First-principles data

| Crystal | Space group | System | measured | Theory | Remark | Highest zone-center phonon [cm⁻¹] |
|---|---|---|---|---|---|---|
| Sr4Sc4In3Ga | I4mm, no. 107 | -2% strain applied along the [110] axis | - | r2SCAN meta-GGA | without LO-TO splitting | 234 |
| Ti6LiAs2 | P-62m, no. 189 | - | - | HSE06 hybrid DFT | without LO-TO splitting | 619 |
| Ba2CaCl6 | P-62m, no. 189 | lattice fixed to that of Ba2SrCl6 | - | PET-OMat-S (machine-learned potential) | without LO-TO splitting | 214 |
| NbMoSi | Fmmm | - | - | DFT (PBEsol) | without LO-TO splitting | 459 |
| infinite-layer SrCuO2 | P4/mmm, no. 123 | +0.75% strain applied along the [100] axis | unstrained SrCuO2 (Cmcm): highest zone-centre phonon 580 cm⁻¹ (single crystal, polarized far-infrared reflectivity fit) | HSE06 hybrid DFT | without LO-TO splitting | 521 |
| CdZrSeO6 | P312, no. 149 | - | - | DFT (PBEsol) | without LO-TO splitting | 671 |
| TaNi2Ga | Fm-3m | - | - | r2SCAN meta-GGA | without LO-TO splitting | 199 |
| MgCd3Hg2Te6 | P3m1, no. 156 | - | - | HSE06 hybrid DFT | without LO-TO splitting | 261 |
| Sc3Te2Se | P-3m1 | -1.5% uniaxial strain along [0001] | - | r2SCAN meta-GGA | without LO-TO splitting | 235 |
| Sc3PdO | I4/mcm, no. 140 | - | - | DFT (PBEsol) | without LO-TO splitting | 429 |
| CoCrN2 | P63mc, no. 186 | lattice fixed to that of CoMoN2 | - | PET-OMat-S (machine-learned potential) | without LO-TO splitting | 618 |
| MgPtCuIn | F-43m, no. 216 | - | - | PBEsol+SOC | without LO-TO splitting | 259 |